Computed values

Formula, Symmetry, System, Theory, Remark, Result, experimental value
C2GaGeMn2Zr2, "P3m1, no. 156", "superlattice, 2/2 stacking", DFT-PBEsol, -, mass density 7.124 g/cm^3; avg. NN distance rNN 2.242 Å; cell parameter a 3.130 Å; cell parameter along the c axis 25.20 Å; avg. distance from Ga to its 6 NNs 2.787 Å; avg. distance from Ge to its 6 NNs 2.705 Å, -
Cs2BiSbS4, P3m1, 3 + 3 superlattice, r²SCAN+rVV10, doubtful: it includes the strain energy of another functional's geometry, ΔHf -0.89 eV/atom, -
CoCr3Nb2, "R-3m, no. 166", -, PBEsol+DMFT, -, calculated electronic band gap 0.00 eV, -
SnTi3, "Cmcm, no. 63", -, DFT-PBEsol, -, N(E) within ~0.4 eV of EF 1.139 states/eV per atom, -
AlCu, "Pm-3m, no. 221", -, DFT (LDA), doubtful: it includes the strain energy of another functional's geometry, ΔHf -0.17 eV/atom, "AlCu (η2, C2/m): formation enthalpy -39.9 kJ/mol, or -0.207 eV/atom"
BaCd2Sb4Sr, "P4/nmm, no. 129", "superlattice, 2/2 stacking", DFT-HSE06, -, mean atomic volume 31.0 Å^3/atom, -
SbSeU, "P4/nmm, no. 129", -, DFT-PBEsol, -, mean atomic volume 23.6 Å^3/atom, volume 25.20 Å³/atom (diffraction)
CuO3Sr2, "Immm, no. 71", -, OFR2, doubtful: it includes the strain energy of another functional's geometry, ΔHf -2.20 eV/atom, -
Hg2InLiS2Se2, "P-4, no. 81", "superlattice, 2/2 stacking", MACE-MPA-0 (machine-learned potential), -, mean atomic volume 26.9 Å^3/atom, -
Au2NiO4Rh, "R-3m, no. 166", "superlattice, 1/1 stacking", PBEsol+DMFT, -, calculated electronic band gap 0.00 eV, -
AlHf2, "Cmcm, no. 63", -, LDA+SOC, -, N(E) within ~0.4 eV of EF 0.855 states/eV per atom, -
Ag2FeHfZn2, "Imm2, no. 44", "superlattice, 1/1 stacking", MGGAC, -, net magnetization 0.32 μB/atom, -
rutile CoF2, -, -, vdW-DF-cx, doubtful: it includes the strain energy of another functional's geometry, ΔHf -1.75 eV/atom, "formation enthalpy -671.5 kJ/mol, or -2.32 eV/atom (298.15 K)"
BiCsTe2, "R3m, no. 160", -, DFT-HSE06, -, electron effective mass m* 0.16 m_e, -
Ag4AuPt, "P-3m1, no. 164", "superlattice, 1/1 stacking", SCAN+rVV10, doubtful: it includes the strain energy of another functional's geometry, ΔHf -0.03 eV/atom, -
Ti4CrWAl4, P4/m, -, DFT-PBEsol, -, mass density 5.591 g/cm^3; avg. NN distance rNN 2.599 Å; cell parameter a 6.904 Å; cell parameter along the c axis 3.335 Å; avg. distance from Al to its 9 NNs 2.665 Å, -